Calculations on a two-dimensional crystal of SnPtS2Se2 (space group Cm) (2 layers) with HSE06+D3 (remark: doubtful) yield a valence band maximum below the vacuum level of 5.7 eV.
With LDA, we obtain for a neutral N interstitial in Ga4NPAs2 (space group P-4m2) (32-atom cell, from the pure elements) (remark: doubtful: it includes the strain energy of another functional's geometry) a formation enthalpy of -0.4 eV.
Calculations on a two-dimensional crystal of PdBr3 (space group C2/m) (1 layer) with r2SCAN+D3(BJ) yield an enthalpy of formation of -0.4 eV per atom.
Calculations on the point defect C_i^0 in AuCu14Zn (space group Amm2) (48-atom cell) with LDA yield an average DOS within approximately ±0.4 eV of the Fermi level of 0.287 states/eV per atom.
With PBEsol, we obtain for SrLaGe4 (space group I-4m2) an a of 4.477 Å, a c lattice constant of 14.37 Å, a crystallographic density D_x of 5.964 g cm⁻³, a mean distance to the closest neighbouring atom of 2.718 Å and a shortest interatomic distance d_min of 2.409 Å.
With PBEsol, we obtain for CdZn2S2Se(10-10) surface (space group P6_3mc) (6.8 Å film) a calculated band gap of 1.8 eV.
With HSEsol, we obtain for the point defect Ru_Re in KReBr6 (space group R-3) (1 in 4) (remark: doubtful) a total spin moment m_s of the cell of 4.996 μ_B and a maximum spin magnetic moment on a single atom of 1.768 μ_B.
Calculations on delafossite AgAlO2 (space group R-3m) with HSE06 yield a calculated widest DOS gap near the Fermi level E_F of 2.879 eV and a calculated energy gap between occupied and unoccupied states of 2.879 eV. As measured, it has a band gap of 3.2 eV (3-layer polytype, powder, diffuse reflectance).
Calculations on RhPt2Al4 (space group C2/m) with HSE06 yield a volume per atom of 15 Å³/atom.
With HSEsol, we obtain for Be6Hg2Mg3ZnTe12 (space group Cm) a calculated band gap of 1.6 eV.
With HSE06, we obtain for Al2InSb3 (space group Cmc21) a volume per atom of 31 Å³/atom.
Calculations on FeRhCo2(100) surface (space group I-4m2) (3.6 Å film) with r2SCAN+rVV10 yield an average DOS within approximately ±0.2 eV of the Fermi level of 0.623 states/eV per atom, a spin polarisation near the Fermi level of -53.98 % and a maximum spin magnetic moment on a single atom of 3.360 μ_B.